First-principles data

Al3PAs2 (P3m1) by PBEsol+D3(BJ) -> calculated largest energy gap near the Fermi level 1.169 eV, calculated ε(lowest unoccupied) − ε(highest occupied) 1.169 eV
HfZr3O8 (I-42m), neutral O self-interstitial, 24-atom cell by DFT-PBEsol -> calculated largest energy gap near the Fermi level 3.963 eV, calculated ε(lowest unoccupied) − ε(highest occupied) 3.963 eV
β-GaSe (P63/mmc), I incorporated on the Se sublattice, under +2.4% of biaxial strain in the (0001) plane, 1 in 16 by PBEsol+D3(BJ) -> calculated largest energy gap near the Fermi level 0.256 eV, calculated ε(lowest unoccupied) − ε(highest occupied) 0.000 eV; vs experiment: undoped GaSe (P63/mmc): band gap = 2.0 eV
CrF2 (P21/c), O incorporated on the F sublattice, under -1.2% of biaxial strain in the (100) plane, 12.5% O by r2SCAN+rVV10 -> calculated largest energy gap near the Fermi level 0.591 eV, calculated ε(lowest unoccupied) − ε(highest occupied) 0.591 eV
ThTi2O6 (C2/c), neutral H interstitial, 36-atom cell by HSEsol -> calculated largest energy gap near the Fermi level 3.419 eV, calculated ε(lowest unoccupied) − ε(highest occupied) 1.429 eV, total spin moment per cell 1 Bohr magnetons, maximum local spin moment 0.417 Bohr magnetons
WMo2S6, neutral Mo-on-W antisite defect in a sheet, 36-atom cell by rev-vdW-DF2 -> calculated largest energy gap near the Fermi level 1.765 eV, calculated ε(lowest unoccupied) − ε(highest occupied) 1.765 eV
Li2ZnCdP2 (P-4m2) by PBE+D3 -> calculated largest energy gap near the Fermi level 1.045 eV, calculated ε(lowest unoccupied) − ε(highest occupied) 1.045 eV
Zn2SSe (R3m), neutral S vacancy, 28-atom cell by DFT-PBE -> calculated largest energy gap near the Fermi level 1.726 eV, calculated ε(lowest unoccupied) − ε(highest occupied) 1.726 eV
HfSnSSe3 (P3m1), neutral Se-on-Sn antisite defect, 24-atom cell by PBE+D3(BJ) -> calculated largest energy gap near the Fermi level 0.247 eV, calculated ε(lowest unoccupied) − ε(highest occupied) 0.247 eV
YAl7N8 (Cmmm), C incorporated on the N sublattice (site 2 of 3), 12.5% C by DFT-PBEsol -> calculated largest energy gap near the Fermi level 2.500 eV, calculated ε(lowest unoccupied) − ε(highest occupied) 0.000 eV
InAlN2 (I-42d), neutral In vacancy, 32-atom cell by r2SCAN+D4 -> calculated largest energy gap near the Fermi level 0.428 eV, calculated ε(lowest unoccupied) − ε(highest occupied) 0.000 eV; vs experiment: Al0.5In0.5N (alloy, wurtzite, P63mc): optical gap = 2.56 eV (film, sputtered on sapphire, degenerate n-type 10^20-10^21 cm-3, Burstein-Moss shifted)
BaSrZr2O6 (Imm2), F incorporated on the O sublattice (site 3 of 3), 16.7% F by TPSS -> calculated largest energy gap near the Fermi level 3.808 eV, calculated ε(lowest unoccupied) − ε(highest occupied) 0.000 eV
KLiTa2O6 (R3), neutral K self-interstitial, 30-atom cell by DFT-PBE -> calculated largest energy gap near the Fermi level 2.507 eV, calculated ε(lowest unoccupied) − ε(highest occupied) 0.000 eV
Cs2MnTe2 (C2/c), Rb substituting for Cs, 1 in 12 by DFT-r2SCAN -> calculated largest energy gap near the Fermi level 2.571 eV, calculated ε(lowest unoccupied) − ε(highest occupied) 2.571 eV
As2S3 (C2/m) by rVV10 -> calculated largest energy gap near the Fermi level 0.876 eV, calculated ε(lowest unoccupied) − ε(highest occupied) 0.876 eV; vs experiment: As2S3 (amorphous): optical gap = 2.3 eV (approximate one-photon absorption edge)
low cristobalite (SiO2), neutral O vacancy, 24-atom cell by DFT-PBEsol -> calculated largest energy gap near the Fermi level 5.526 eV, calculated ε(lowest unoccupied) − ε(highest occupied) 5.526 eV; vs experiment: undoped SiO2 (α-quartz, P3121): band gap = 8.9 eV
In2O3 (R3m), neutral O vacancy (site 3 of 3), 35-atom cell by optB88-vdW -> calculated largest energy gap near the Fermi level 0.278 eV, calculated ε(lowest unoccupied) − ε(highest occupied) 0.000 eV; vs experiment: undoped In2O3 (cubic bixbyite, Ia-3): band gap = 2.9 eV
InGaAl2O6 (R3), neutral In-on-Al antisite defect (site 1 of 2), 40-atom cell by HSE06@PBE -> calculated largest energy gap near the Fermi level 4.438 eV, calculated ε(lowest unoccupied) − ε(highest occupied) 4.438 eV
Y2TaNbO8 (P1) by DFT-PBEsol -> calculated largest energy gap near the Fermi level 2.751 eV, calculated ε(lowest unoccupied) − ε(highest occupied) 2.751 eV
ScAgO2 (P63/mmc), Mg incorporated on the Ag sublattice, 12.5% Mg by DFT-HSE06 -> calculated largest energy gap near the Fermi level 2.571 eV, calculated ε(lowest unoccupied) − ε(highest occupied) 0.081 eV; vs experiment: undoped ScAgO2 (R-3m): optical gap = 3.8 eV (powder, diffuse reflectance)
WMo3S4Se4 (Pm), neutral Se vacancy (site 4 of 4), 24-atom cell by HSE06@PBE -> calculated largest energy gap near the Fermi level 0.853 eV, calculated ε(lowest unoccupied) − ε(highest occupied) 0.853 eV
W3S4Se2 (P3m1), I substituting for S (site 2 of 4), 1 in 16 by DFT-PBE -> calculated largest energy gap near the Fermi level 0.472 eV, calculated ε(lowest unoccupied) − ε(highest occupied) 0.000 eV
Cs2AgInCl6 double perovskite (Fm-3m), Se incorporated on the Cl sublattice, 16.7% Se by DFT-PBE -> calculated largest energy gap near the Fermi level 0.400 eV, calculated ε(lowest unoccupied) − ε(highest occupied) 0.000 eV
MgZnSe2 (P3m1), Br incorporated on the Se sublattice (site 2 of 6), 1 in 18 by DFT-PBE -> calculated largest energy gap near the Fermi level 1.248 eV, calculated ε(lowest unoccupied) − ε(highest occupied) 0.000 eV